Simulation summary

Formula & Symmetry & Case & measured & Theory & Cell volume per atom [Å³/atom] \\
\hline
Nd2CuO4 & I4/mmm & uniaxially strained by +1.5% along [001] & unstrained Nd2CuO4 (I4/mmm): volume 13.45 Å³/atom (20 K, diffraction) & MACE-MPA-0 (machine-learned potential) & 14 \\
ordered W0.75Mo0.25S2 & P-6m2 & uniaxially strained by +0.5% along [1-100] & - & PBE+D3(BJ) & 17 \\
KLaSn2O6 & P4/mmm & (001) plane strained biaxially by +1.6% & - & PBEsol & 14 \\
AlN & P63/mmc & started as NiAs type & AlN (P63mc): volume 10.43 Å³/atom (diffraction) & rev-vdW-DF2 & 9 \\
SrZn2Ge2 & I4/mmm & pressurized to 0.5 GPa & - & PBEsol & 20 \\
rock-salt HfC & Fm-3m & -3% uniaxial strain along [001] & - & MACE-MPA-0 (machine-learned potential) & 12 \\
SnGe9 & Cm & - & - & GFN1-xTB (tight binding) & 25 \\
BP & Fmm2 & - & BP (F-43m): volume 11.77 Å³/atom (diffraction) & r²SCAN+rVV10 & 17 \\